## Au2CoSiO4 (Pc, No. 7)
r2SCAN meta-GGA results
largest spin moment on one atom: 2.670 μB

## MnNiF4 (Cmmm, No. 65)
r2SCAN meta-GGA results
largest spin moment on one atom: 4.586 μB

## La4AgVO8 (Cmmm)
r2SCAN meta-GGA results
largest spin moment on one atom: 1.740 μB

## MnCl2 (C2/m, No. 12), biaxially strained by -3% in the (001) plane
HSE06 hybrid DFT results
largest spin moment on one atom: 4.452 μB

## FeAlO3 (R32)
r2SCAN meta-GGA results
largest spin moment on one atom: 3.786 μB

## CaFe4Sb12 skutterudite, at the lattice parameters of SrFe4Sb12
RPBE results
largest spin moment on one atom: 0.676 μB

## V2Fe12Ni9B6 (Fm-3m, No. 225)
DFT (PBE) results
largest spin moment on one atom: 1.710 μB

## MoVAs3 (C2/m, No. 12)
DFT (PBE) results
largest spin moment on one atom: 0.000 μB

## SrCa2Mn2O6 (I4/mmm, No. 139)
r2SCAN meta-GGA results
largest spin moment on one atom: 3.410 μB

## BiVBr6, isolated sheet, uniaxial strain ε_xx = +3%, x ∥ shortest lattice vector
r2SCAN meta-GGA results
largest spin moment on one atom: 1.853 μB

## BaCuF4 (Cmc21), +3% biaxial strain in the (001) plane
rSCAN results
largest spin moment on one atom: 0.782 μB

## Mn2SeO4 (Fddd, No. 70)
PBE+U results
largest spin moment on one atom: 4.610 μB

## Mn2P2S3Se3 (R3, No. 146)
DFT-LDA results
largest spin moment on one atom: 4.027 μB
lab value: MnPS1.5Se1.5 (alloy, layered rhombohedral, MnPSe3 type, R-3): ordered moment = 4.37 μB (for Mn, 15 K, neutron magnetic PDF)

## hexagonal GdCl3, under uniaxial strain of +2% in the [0001] direction
DFT-LDA results
largest spin moment on one atom: 6.934 μB

## B8 FeO (P63/mmc, No. 194)
HSE03 results
largest spin moment on one atom: 3.449 μB
lab value: FeO (Fm-3m): ordered moment = 4.03 μB (for Fe, for the composition Fe₀.₉₉O, at 8 K, by neutron diffraction, on a powder)

## SrNi2O4 (Pnma, No. 62)
PBE+U results
largest spin moment on one atom: 1.510 μB

## MgMnSc4Se8 (F-43m, No. 216)
DFT (PBE) results
largest spin moment on one atom: 4.326 μB

## KCr3O8 (C2/m), +2% uniaxial strain along [001]
rSCAN results
largest spin moment on one atom: 1.784 μB

## SbNi3O6 (R3, No. 146)
PBE+U results
largest spin moment on one atom: 1.770 μB

## NdOI (P4/nmm, No. 129)
r2SCAN meta-GGA results
largest spin moment on one atom: 2.677 μB

## CdI2-type FeBr2
HSEsol results
largest spin moment on one atom: 3.629 μB
lab value: ordered moment = 4.4 μB (CdI2-type, for Fe)

## CdCl2-type NiCl2 (R-3m)
DFT-LDA results
largest spin moment on one atom: 1.417 μB
lab value: ordered moment = 2.11 μB (CdCl2 type, for Ni)

## O3-LiCrO2
DFT (PBE) results
remark: not the ground state
largest spin moment on one atom: 2.734 μB
lab value: ordered moment = 2.68 μB (for Cr, neutron diffraction)

## CdMnSe2 (R3m, No. 160)
DFT (PBEsol) results
remark: not the ground state
largest spin moment on one atom: 4.284 μB
shear modulus (Hill average): 12.33 GPa
Young's modulus (Hill average): 34.44 GPa
elastic constant C11: 78.19 GPa
elastic constant C12: 49.08 GPa
elastic constant C13: 42.21 GPa

## MnNiP2S6 (C2, No. 5)
vdW-DF-cx results
largest spin moment on one atom: 4.085 μB

## rutile NiF2 (P42/mnm), +1.6% biaxial strain in the (001) plane
rSCAN results
largest spin moment on one atom: 1.762 μB
lab value: unstrained NiF2 (rutile, P42/mnm): ordered moment = 1.99 μB (powder, for Ni, neutron diffraction)

## Cs3CoBr5 (I4/mcm, No. 140), biaxially strained by -1% in the (001) plane
DFT-LDA results
largest spin moment on one atom: 2.394 μB
energy relative to the unstrained cell: 0.456 meV/atom
mean in-plane stress, positive in tension: -0.221 GPa

## MnCoTi2O6 (R3, No. 146)
r2SCAN meta-GGA results
remark: not the ground state
largest spin moment on one atom: 3.530 μB

## Na4Mn2O5 (Fddd, No. 70)
r2SCAN meta-GGA results
largest spin moment on one atom: 3.580 μB

## CoNiBr4, isolated sheet
DFT-LDA results
largest spin moment on one atom: 2.263 μB

## Ba2SrCr3O9 (P1, No. 1)
r2SCAN meta-GGA results
largest spin moment on one atom: 2.080 μB

## MnTaF7 (P21/m, No. 11)
PBE+U results
largest spin moment on one atom: 4.700 μB